First-principles data

monoclinic RbIn5S8 in C2/m / DD-r2SCANH / calculated width of the largest electronic gap close to E_F 2.705 eV / calculated HOMO-LUMO gap 2.705 eV
hexagonal Mg3CuAl3Ge2 in P-62m / DFT-PBEsol (remark: without LO-TO splitting) / ω_max(Γ) 326 cm⁻¹
TiPt4, (001) film, about 14 Å thick, orientation given in the ordered crystal's axes, with iridium in place of the outermost platinum / DFT-HSE06 / electron work function 4.6 eV
monoclinic ordered Ti0.5Hf0.5S2 in C2/m / BEEF-vdW / calculated E_g 0.4 eV
tetragonal CoPtNi3 in I4mm / DFT-PBEsol / volume 11 Å³/atom
Pt6Cu5Sb, (001) film, film thickness ~12 Å, plane indexed on the ordered lattice / DFT-HSE06 / electron work function 5.1 eV
LiMnSb in P4/nmm / DFT-HSE06 / calculated width of the largest electronic gap close to E_F 1.283 eV / calculated HOMO-LUMO gap 1.283 eV / largest atomic spin magnetic moment 4.373 μB
orthorhombic LaO3 in Cmcm, (001) surface plane, 4.2 Å thick film / DFT-PBEsol / E_vac − E_CBM 3.9 eV
La4RuGa2 in P1, neutral Ru-on-La antisite (site 4 of 8), 28-atom cell / OFR2 (remark: doubtful: a reported test of magnetic order or of stability may not show what is said of it) / density of electronic states g(E) within roughly 0.4 eV on either side of the Fermi level 0.861 states/eV per atom
orthorhombic La4Ag3AuSi4 in Imm2 / DFT-r2SCAN / E_f -0.7 eV/atom
AlB2PAs2 in Imm2, (100) surface, 3.5 Å film / DFT (LDA) (remark: doubtful: it includes the strain energy of another functional's geometry) / surface energy σ 1.0 J/m²
Y2Pt3AuAl4 in P-4m2, neutral Au-on-Y antisite, 30-atom cell / DFT-r2SCAN / density of electronic states g(E) within roughly 0.4 eV on either side of the Fermi level 0.499 states/eV per atom
monoclinic Zn3Mo2O9 in P2_1/m, Sc substituting for Mo (ScMo) (site 2 of 2), substitution level 1/4 / DFT-r2SCAN / total spin moment per cell 3 μB / largest atomic spin magnetic moment 0.548 μB
triclinic LaTl5S4 in P-1, neutral interstitial O (O(i)), supercell size: 30 atoms / GW (G0W0@r2SCAN) / calculated width of the largest electronic gap close to E_F 1.852 eV / calculated HOMO-LUMO gap 1.852 eV
monoclinic Mg5YAg6 in P2/m, (001) surface plane, 14.2 Å thick film / r2SCAN+D3(BJ)+SOC / electron work function 4.1 eV
orthorhombic Fe5Ir in Cmmm, (010) surface plane, 4.3 Å thick film / DFT-HSE06 / magnetic moment per atom 2.8 μB per atom
Y5P4Sb in R-3m, (11-20) surface, 8.0 Å film / rev-vdW-DF2 / electron work function 3.9 eV
pseudowollastonite-type strontium metasilicate, Y substituting for Sr (YSr) (site 1 of 2), substitution level 1/6 / r2SCAN+D3(BJ)-ATM (remark: doubtful: it includes the strain energy of another functional's geometry) / substitution energy E_sub 1.9 eV
rhombohedral gallium monosulfide in R-3m, Ge substituting for Ga (GeGa), substitution level 1/14 / DD-RSH-CAM / calculated width of the largest electronic gap close to E_F 1.396 eV / calculated HOMO-LUMO gap 0.855 eV / total spin moment per cell 1 μB / largest atomic spin magnetic moment 0.170 μB [lab value: GaS (3-layer polytype, R-3m): band gap 2.55 eV (film, room-temperature photoluminescence)]
SrRuP in P4/nmm, neutral Ru interstitial, 24-atom cell, from the pure elements / DFT-PBEsol / formation energy E_f 1.9 eV
MnGa2 in P4/mmm / TASK / density of electronic states g(E) within roughly 0.4 eV on either side of the Fermi level 0.423 states/eV per atom / spin polarisation near the Fermi level -17.76 % / largest atomic spin magnetic moment 3.280 μB
orthorhombic Ba2Pd3AgIn4 in C222, neutral vacancy on the Ba sublattice (VBa), supercell size: 30 atoms / DFT-r2SCAN / density of electronic states g(E) within roughly 0.4 eV on either side of the Fermi level 0.527 states/eV per atom
orthorhombic NiAuSn8Sb10 in Cmmm / PET-OMat-S (machine-learned potential) / B_0 51 GPa
TiAlO3 in Pnma / SCAN+rVV10 (remark: doubtful: it includes the strain energy of another functional's geometry) / E_f -3.3 eV/atom